When Ca3SO5 (Imm2) is calculated with PBEsol, the volume per atom is 14.0 Å3/atom.

We ran PBEsol on Bi2Si3S9 (P63/m) and found that its volume per atom is 25.7 Å3/atom.

We ran PBEsol on Co8Ga (I4/mmm) and found that its volume per atom is 10.7 Å3/atom.

We ran r2SCAN+D3(BJ) on CdI2-type VBr2 (P-3m1) (remark: not the ground state) and found that its volume per atom is 25.6 Å3/atom.

When FeCu2Pt2Pd4 (Imm2) is calculated with PBEsol, the volume per atom is 13.8 Å3/atom.

When half-Heusler ZrNiGe (F-43m) is calculated with LDA, the volume per atom is 15.9 Å3/atom.

When CsRb2I3Br6 (C2/m) is calculated with HSE06, the volume per atom is 40.8 Å3/atom.

We ran r²SCAN on Lu3ScNi2Ga2 (I4mm) and found that its volume per atom is 18.8 Å3/atom.

We ran PBEsol on La2S3 (Fddd) and found that its volume per atom is 30.7 Å3/atom. Experimentally, La2S3 (Pnma) has a volume of 25.78 Å³/atom (diffraction).

When delafossite CuInO2 (R-3m) is calculated with AM05, the volume per atom is 13.9 Å3/atom. As measured, CuInO2 (R-3m) has a volume of 13.60 Å³/atom (diffraction).

When CaP2 (P21/m) is calculated with optB88-vdW, the volume per atom is 20.6 Å3/atom.

We ran HSE12s on NaLi2Rh3S6 (R-3) and found that its volume per atom is 16.3 Å3/atom.

We ran PET-MAD-S 1.6 (machine-learned potential) on Lu2TlF7 (Cmmm) and found that its volume per atom is 16.2 Å3/atom.

When ordered Zr0.75Ti0.25NiGe (P-43m) is calculated with PBE0, the volume per atom is 16.1 Å3/atom.

We ran PBEsol on CePd2In (P63/mmc) and found that its volume per atom is 20.3 Å3/atom. Measurements on it find a volume of 21.32 Å³/atom (diffraction).

When RhPt2Cu4Ni (I4/mmm) is calculated with r²SCAN, the volume per atom is 12.7 Å3/atom.

We ran MACE-MPA-0 (machine-learned potential) on Mg4CoRh3Si2 (Amm2) and found that its volume per atom is 15.6 Å3/atom.

When Ga2SSe2 (Cm) is calculated with PET-MAD-S 1.6 (machine-learned potential), the volume per atom is 24.3 Å3/atom.

We ran r2SCAN+SOC on Ba2CaLaTe4 (P2/m) and found that its volume per atom is 38.1 Å3/atom.

We ran GFN1-xTB (tight binding) on B4P3Sb (I-42m) and found that its volume per atom is 13.0 Å3/atom.

We ran SevenNet-l3i5+D3(BJ) (machine-learned potential) on IrSF (P3m1) and found that its volume per atom is 16.1 Å3/atom.

We ran CAM-B3LYP on SrCaCuN (Cmcm) and found that its volume per atom is 21.8 Å3/atom.

We ran r²SCAN on AgCd2AlTe4 (I-42m) and found that its volume per atom is 32.9 Å3/atom.

We ran r²SCAN on BaAu2GeTe4 (I222) and found that its volume per atom is 34.2 Å3/atom.